Calculated properties

(11-20)-oriented delta1-molybdenum mononitride surface, 10.1 Å thick film | SevenNet-0 (machine-learned potential) | surface energy 1.16 J m-2
AlCTaTi (space group No. 186), neutral Ti vacancy, simulation box of 32 atoms | rev-vdW-DF2 | N(E) within ~0.4 eV of EF 0.372 states/eV per atom
SSeW (space group No. 160), 2D sheet, N = 2 layers | LDA | computed minimum direct energy gap 1.315 eV; vs measured: SSeW (alloy, P63/mmc): optical gap = 1.77 eV (1 layer, micro-photoluminescence peak)
Ge3Si3N8 (space group Pm), C substituting for N (site 7 of 8), 1 in 16 | PBE+D3 | total spin magnetic moment of the cell 1 μ_B | maximum atom-resolved spin moment 0.237 μ_B